Simulation summary

Task: estimate the HSE06 result for CmCl$_{3}$ in No. 176.
Answer: maximum local spin moment 6.782 μB

Q: What does MS1 give for MnNi$_{3}$Te$_{3}$Se in No. 160?
A: The DOS near E$_{F}$ (about ±0.4 eV) is 0.611 states/eV per atom.

Task: estimate the WC result for stannite-type Cu$_{2}$HgGeTe$_{4}$.
Answer: enthalpy of formation -0.01 eV/atom

Task: estimate the PBEsol result for the (010) surface of IrRh2In3 in Cmmm (19.7 Å film).
Answer: WF 4.74 eV

Task: estimate the HSE06 result for the (11-20) surface of TlCdInBr$_{6}$ (thallium cadmium indium bromide) in No. 149 (3.5 Å thin film).
Answer: average nearest-neighbor distance ⟨d$_{NN}$⟩ 2.594 Å, distance between the top and bottom atomic planes of the slab 3.227 Å and smallest interatomic separation 2.474 Å

Q: What does HSE06 give for the Ca-Ni-Al compound CaNi$_{3}$Al$_{2}$ in No. 191?
A: The DOS near E$_{F}$ (about ±0.4 eV) is 0.277 states/eV per atom.

Task: estimate the AM05 result for the Ta-Nb-Rh compound Ta$_{5}$NbRh$_{2}$ in No. 115.
Answer: DOS near E$_{F}$ (about ±0.4 eV) 0.716 states/eV per atom

Q: What does LDA give for the (100) surface of Ti3Sn in I4/mmm (6.0 Å film)?
A: The DOS near E$_{F}$ (about ±0.2 eV) is 1.431 states/eV per atom.

Task: estimate the LDA result for a neutral Se vacancy (site 3 of 4) in MoVS2Se2 in Pm (24-atom cell, from the pure elements) (remark: doubtful: it includes the strain energy of another functional's geometry).
Answer: defect formation enthalpy ΔH$_{f}$ 1.78 eV

Task: estimate the r²SCAN+SOC result for neutral antisite Na on the Tl sublattice (next to 4 K, 2 Na and 6 Tl) in K-Na-Tl compound K$_{8}$Na$_{3}$Tl$_{13}$ in No. 166 (vs. pure elements, 24 atoms/cell) (remark: doubtful: it includes the strain energy of another functional's geometry).
Answer: defect formation enthalpy ΔH$_{f}$ 0.67 eV

Q: What does PET-OMat-S (machine-learned potential) give for In substituting for Ru in RuCo2Ni in P-6m2 (1 in 9)?
A: The energy of substitution is 0.84 eV.

Task: estimate the PBEsol+DMFT result for NbSn$_{2}$S$_{6}$ (niobium tin sulfide) in No. 148.
Answer: calculated band gap 0.00 eV

Q: What does r2SCAN give for the (11-20) surface of CsCrTe$_{2}$ (cesium chromium telluride) in No. 166 (6.2 Å thin film)?
A: The specific surface energy is 0.32 J/m^2.

Task: estimate the PBEsol result for Ba$_{2}$La$_{6}$Te$_{5}$S$_{3}$ in No. 44.
Answer: DOS near E$_{F}$ (about ±0.4 eV) 0.519 states/eV per atom and BaLa$_{3}$Te$_{4}$–BaLa$_{3}$S$_{4}$ mixing energy (Cmmm endmembers as reference) 96.91 meV per atom

Task: estimate the r²SCAN+D3(BJ) result for substitutional Bi on the Mg site (6-fold site) in Mg$_{2}$Mo$_{3}$O$_{8}$ (magnesium molybdenum oxide) in No. 186 (site fraction 1/4) (remark: doubtful: this method may have relaxed the cell to another structure than the given one).
Answer: energy of substitution 4.48 eV

Q: What does HSE06 give for the (1 1 0) surface of VW$_{2}$Si$_{6}$ (vanadium tungsten silicide) in No. 139 (4.5 Å thin film)?
A: The WF is 4.30 eV.

Q: What does r2SCAN give for AlBPSb in No. 156?
A: The K$_{0}$ is 93 GPa.

Q: What does r²SCAN+rVV10 give for substitutional Nb on the Mg site in magnesium oxide (MgO) (6.25% Nb doping)?
A: The total spin moment m$_{s}$ of the cell is 3 μB and the maximum local spin moment is 2.095 μB.

Q: What does CAM-B3LYP give for LaScAs$_{2}$Te$_{2}$ in No. 31 (remark: doubtful: it includes the strain energy of another functional's geometry)?
A: The ScAsTe–LaAsTe mixing energy (Pnma endmembers as reference) is 16.15 meV per atom.

Q: What does PBEsol give for the (1 0 0) surface of Mo-Rh compound MoRh$_{2}$ in No. 62 (7.1 Å thin film)?
A: The WF is 4.82 eV.

Q: What does r²SCAN+D3(BJ)-ATM give for a neutral In vacancy defect (site 6 of 6) in In$_{6}$GaAlN$_{8}$ (indium gallium aluminum nitride) in No. 8 (vs. pure elements, 32 atoms/cell) (remark: doubtful: it includes the strain energy of another functional's geometry)?
A: The defect formation enthalpy ΔH$_{f}$ is 6.52 eV.

Q: What does r2SCAN give for neutral interstitial N in HfCo$_{2}$P$_{2}$ (hafnium cobalt phosphide) in No. 164 (vs. pure elements, 30 atoms/cell) (remark: doubtful)?
A: The defect formation enthalpy ΔH$_{f}$ is 1.21 eV.

Task: estimate the HISS result for a freestanding sheet of molybdenum ditelluride (MoTe$_{2}$) in No. 187 (1L).
Answer: conduction band minimum below the vacuum level 3.78 eV
Experimentally, MoTe2 (P63/mmc) has an electron affinity of 4.14 eV (film, 5.6 nm, UPS valence edge combined with the Tauc gap).

Q: What does PBEsol give for neutral antisite In on the La sublattice (site 2 of 2) in Ca-La-In compound CaLa$_{3}$In$_{12}$ in No. 123 (periodic cell with 32 atoms)?
A: The mean outward displacement of first-shell atoms from the defect site is -0.033 Å and the greatest distance moved by any host atom is 0.084 Å.